## HfCrAlC (P6₃mc)
PET-OMat-S (machine-learned potential) results
cell volume per atom: 13.9 Å³/atom

## CdZnS₂ (P3m1)
PBE results
lowest optical phonon frequency at Γ (imaginary shown as negative): 53.08 cm⁻¹
mean clamped-ion dielectric constant: 6.034

## L12-ordered Au₃Cu
r²SCAN results
cell volume per atom: 16.4 Å³/atom
experimental value: volume 15.76 Å³/atom (diffraction)

## Sn₂OF₂ (C2/m)
r²SCAN+rVV10 results
calculated band gap: 2.56 eV

## β-HfMo2O8 (C2/c), +1% biaxial strain in the (001) plane
SevenNet-0 (machine-learned potential) results
cell volume per atom: 13.6 Å³/atom

## HfTiVN₃ (C2/m)
PET-OMat-S (machine-learned potential) results
cell volume per atom: 10.2 Å³/atom

## Ag₂As₂S₃Te₃ (Cm), biaxially strained by +1% in the (001) plane
PBE results
longest Ag–neighbour distance in the first coordination sphere: 3.080 Å
perpendicular strain ε_⊥ along the (001) normal: -0.739 %

## HfVO₄ (I4₁md)
PBE results
D_calc: 7.119 g cm⁻³
average distance from each atom to its closest neighbor: 1.951 Å
cell parameter a: 6.682 Å
lattice parameter c: 6.131 Å
average distance from the V site to its 6 nearest neighbors: 1.963 Å

## Mg5S2Se2Te (I-4m2)
mBJ results
conduction-band effective mass: 0.30 m₀

## TiTa2W2Cr (C2/m)
SevenNet-l3i5 (machine-learned potential) results
remark: without LO-TO splitting
maximum zone-center phonon frequency (no LO-TO splitting): 314 cm⁻¹

## Ba₄Mg₃CoF₁₆ (Cm)
r²SCAN results
calculated E_g sampled on the k-grid (possibly larger than the full-zone gap, set to 0 when less than 0.1 eV): 1.78 eV

## Ti₄O₅ (I4/m)
PBE results
DOS within ~0.2 eV of E_F: 0.448 states/eV per atom

## LiCO₂ (P2₁/c)
r²SCAN results
D_calc: 2.289 g cm⁻³
average distance from each atom to its closest neighbor: 1.444 Å
cell parameter a: 3.186 Å
lattice constant b: 4.793 Å
lattice parameter c: 9.718 Å
β (conventional cell): 95.15 deg
experimental value: a = 3.4 Å (diffraction, on the paper's own axes)

## GeS₂ (P4₂/nmc)
HSE06@PBE results
calculated direct gap E_g,dir: 2.298 eV

## Sc₂Ga₂AlN₅ (R3m)
MACE-MPA-0 (machine-learned potential) results
B_0: 213 GPa

## Sn2Si7C (P1), +2.4% biaxial strain in the (001) plane
PBEsol results
remark: doubtful: it relaxed to a cell whose proportions differ from the given one's by over 8%
strain-induced change in total energy: 11.59 meV atom⁻¹
mean in-plane stress σ_∥ (positive = tensile): 3.847 GPa

## Mg₅HgSTe₂Se₃ (Cm), biaxially strained by +2.4% in the (100) plane
PBEsol results
calculated direct gap E_g,dir: 1.187 eV

## Si₂GeSn (Pm), (010) biaxial strain, ε_∥ = +4.5%, ε_⊥ = 0
PBE results
strain-induced change in total energy: 42.77 meV atom⁻¹
mean in-plane stress σ_∥ (positive = tensile): 5.404 GPa

## Be₄CdS₅ (I-4m2)
PBEsol results
remark: without LO-TO splitting
maximum zone-center phonon frequency (no LO-TO splitting): 634 cm⁻¹

## BaTiO₂S (P4/mmm)
PBE results
conduction-band effective mass: 0.40 m₀

## hcp Cd (P6₃/mmc), uniaxially strained by +1.5% along [11-20]
PET-MAD-S 1.6 (machine-learned potential) results
strain-induced change in total energy: 0.224 meV atom⁻¹
uniaxial stress (tension positive): 0.237 GPa

## CuAu-I ordered InGaAs₂ (P-4m2)
PBE0 results
calculated band gap: 1.54 eV
experimental value: Ga0.5In0.5As (alloy, F-43m): band gap 0.72 eV (polycrystal, 300 K, direct, n = 5e16 to 2.5e18 cm-3, photoconductivity)

## GeBi2STe3, sheet
LDA results
remark: doubtful
CBM depth below vacuum: 4.62 eV

## FeCoB (Amm2), uniaxially strained by -3% along [100]
PBE results
DOS within ~0.4 eV of E_F: 0.880 states/eV per atom
spin polarisation of the electronic states near the Fermi level: -34.69 %
highest spin moment of any atom: 2.021 μB
strain-induced change in total energy: 7.645 meV atom⁻¹
uniaxial stress (tension positive): -9.812 GPa